First-principles data

We ran MACE-MPA-0 (machine-learned potential) on Al<sub>2</sub>BiSbTe<sub>4</sub> in P2/m (at 2 GPa) (remark: doubtful: it relaxed to a cell whose proportions differ from the given one's by over 8%) and found that its atomic volume is 27 Å³/atom.
When MoPbSn in Ima2 is calculated with DFT (r2SCAN), the atomic volume is 22 Å³/atom.
When 2H-WTe2 in P63/mmc is calculated with rev-vdW-DF2, the atomic volume is 25 Å³/atom.
When O<sub>9</sub>Se<sub>4</sub> in R-3 is calculated with r2SCAN+D3(BJ), the atomic volume is 13 Å³/atom.
When ClFRb in I4/mmm is calculated with r2SCAN+rVV10, the atomic volume is 24 Å³/atom.
Experimentally, GeSe4Sr2 (Ama2) has a volume of 28.70 Å³/atom (diffraction). We ran PBEsol+D3(BJ) on gamma-GeSe<sub>4</sub>Sr<sub>2</sub> and found that its atomic volume is 27 Å³/atom.
When ordered Cd<sub>0.5</sub>Hg<sub>0.5</sub>Se<sub>0.5</sub>S<sub>0.25</sub>Te<sub>0.25</sub> in Pm is calculated with vdW-DF2, the atomic volume is 34 Å³/atom.
We ran MACE-MPA-0+D3(BJ) (machine-learned potential) on AgLiO<sub>6</sub>Ta<sub>2</sub> in R3 and found that its atomic volume is 12 Å³/atom.
When ordered ZnS<sub>0.25</sub>Se<sub>0.75</sub> in P3m1 (at 3 GPa) is calculated with DFT (r2SCAN), the atomic volume is 21 Å³/atom.
We ran DFT (r2SCAN) on Mn2NiPt9 in P-3m1 (+1.6% biaxial strain in the (0001) plane) and found that its atomic volume is 15 Å³/atom.
When HfNZr<sub>2</sub> in C2 is calculated with OFR2, the atomic volume is 18 Å³/atom.
We ran hybrid DFT (HSE06) on Y2ZrC2N in C2/m and found that its atomic volume is 15 Å³/atom.